First-principles data

- indium thallium aluminum arsenide (In2Tl2Al3As7) (R3m, rhombohedral), cell parameters taken from In2Tl2Al3Sb7: HSE06 theoretical band gap 0.00 eV
- manganese gold cobalt germanide (MnAuCoGe) (F-43m, cubic): PBEsol theoretical band gap 0.00 eV
- TlMgSbBr6 (P312), at 2 GPa: HSE06 theoretical band gap 3.19 eV
- Mn2Co4AlGe (P4/mmm), +3% uniaxial strain along [001], other dimensions held: PBEsol theoretical band gap 0.00 eV
- Hf3PtS6Se2 (C2/m): HSE06 theoretical band gap 1.32 eV
- Ag3PS4 (Pmn2_1, orthorhombic), -2.4% uniaxial deformation along [010]: HSE06 theoretical band gap 2.22 eV; vs measured: unstrained Ag3PS4 (Pmn21): optical gap 2.43 eV (at room temperature, by diffuse reflectance)
- Pt2Mo-type VNi2, (001)-plane biaxial strain: +3.6%: PBEsol theoretical band gap 0.00 eV
- PNO (I2_12_12_1, orthorhombic): HSE06 theoretical band gap 6.81 eV